Simulation summary

| formula | space group | system | method | remark | result | experimental value |
|---|---|---|---|---|---|---|
| tetragonal Al2La3Mg | P4/mmm | substitutional nickel impurity at the aluminum site, site fraction 1/8 | HSE06 | doubtful: it includes the strain energy of another functional's geometry | substitution energy 0.59 eV | - |
| tetragonal InKRb2F6 | - | substitutional germanium impurity at the indium site, site fraction 1/4 | PBEsol | - | substitution energy 1.75 eV | - |
| rhombohedral CrSb3SeS7 | R3m | - | mBEEF | doubtful: it includes the strain energy of another functional's geometry | energy of mixing from CrSb3S8 and CrSb3Se8 in the R-3m structure -0.576 meV/atom | - |
| rhombohedral Cu2PtSc4Mg | R-3m | (10-10) slab, film 6.7 angstroms in thickness | HSE06 | doubtful: it includes the strain energy of another functional's geometry | surface energy 1.39 J/m² | - |
| monoclinic Ga2SeTe2 | Cc | substitutional arsenic impurity at the selenium site, site fraction 1/6 | TM | doubtful: it includes the strain energy of another functional's geometry | substitution energy 1.51 eV | - |
| monoclinic Ag4AuPd | C2/m | neutral silver vacancy (next to 7 Ag, 2 Au and 3 Pd), 36 atoms per supercell, pure elements as reference | PBEsol | - | formation energy 1.13 eV | - |
| PtAu2 | P-3m1 | (0001) surface, 14.1 Å film | LDA | - | density of states within about 0.2 eV of the Fermi level 0.441 states/eV per atom | - |
| orthorhombic Ga6V6Hf | Immm | neutral gallium vacancy (13-fold site), 26 atoms per supercell, pure elements as reference | MACE-MPA-0 (machine-learned potential) | - | formation energy 2.74 eV | - |
| DySe | - | (001)-oriented slab, thickness ≈ 12 Å, Y substituted for the outermost Dy | r2SCAN | doubtful: the cells may be in different spin or electronic states, so their differences needn't come from the stated change | work function 2.40 eV | - |
| cubic ZrB12 | Fm-3m | (001) slab, film 3.7 angstroms in thickness | r²SCAN+SOC | - | work function 6.06 eV | - |
| hexagonal ZnZr6Sb2 | P-62m | - | PBEsol | - | formation energy -0.58 eV per atom | - |
| orthorhombic GeSi5 | Pmn21 | (100) slab, 7.7 Å layer with hydrogen surface passivation | r2SCAN | - | electron affinity 3.40 eV | - |
| trigonal TiZrN2 | P-3m1 | neutral zirconium vacancy (site 1 of 2), 48-site supercell | HSE06 | - | density of states within about 0.4 eV of the Fermi level 0.285 states/eV per atom | - |
| Ta6Ni7 | R-3m | (10-11) surface, 12.3 Å film | LDA | - | work function 4.06 eV | - |
| Fe3Ga2 | R-3m | (11-20) surface, 4.0 Å film | HSE06 | doubtful: the cells may be in different spin or electronic states, so their differences needn't come from the stated change | work function 4.41 eV | - |
| cubic AlCu4Zr | F-43m | substitutional tin impurity at the aluminum site, site fraction 1/4 | r²SCAN+SOC | - | substitution energy 0.81 eV | - |
| orthorhombic BiAlPt2Zr2 | Fdd2 | substitutional gold impurity at the platinum site, site fraction 1/8 | HSE06 | doubtful: the k-mesh, or the interpolation on it, may be too coarse | calculated widest gap near the Fermi level 1.129 eV | - |
| Ti4RhAg | - | (110) film, about 8 Å thick, with Cu for the outermost Rh | HSE06 | - | calculated band gap 0.00 eV | - |
| rhombohedral Sn2RbCsO3 | R-3m | substitutional nitrogen impurity at the oxygen site, site fraction 1/12 | PBEsol | doubtful | net spin moment of the cell 0.481 μB; largest spin moment on one atom 0.172 μB | - |
| tetragonal Zn4ScLa3 | P4/mmm | - | HSE06 | - | calculated band gap 0.00 eV | - |
| rhombohedral GaIn2Sc2N5 | R3m | - | PET-OMat-S+D3(BJ) (machine-learned potential) | - | elastic constant C44 95.25 GPa; Poisson's ratio (Hill average) 0.265 | - |
| monoclinic Zn9Ru2La3 | C2/m | neutral ruthenium antisite on the lanthanum site (17-fold site), 28 atoms per supercell, pure elements as reference | PBEsol | - | formation energy 2.95 eV | - |
| tetragonal ScMg2Ge | P4/mmm | neutral magnesium antisite on the germanium site, 32 atoms per supercell, pure elements as reference | TM | doubtful: it includes the strain energy of another functional's geometry | formation energy 1.63 eV | - |
| post-perovskite MgGeO3 | - | substitutional ruthenium impurity at the germanium site, site fraction 1/6 | HSE06 | - | calculated widest gap near the Fermi level 2.466 eV; calculated gap between filled and empty levels 2.466 eV; net spin moment of the cell 2 μB | undoped MgGeO3 (Pbca): optical gap 5.68 eV (polycrystal, 295 K, diffuse reflectance) |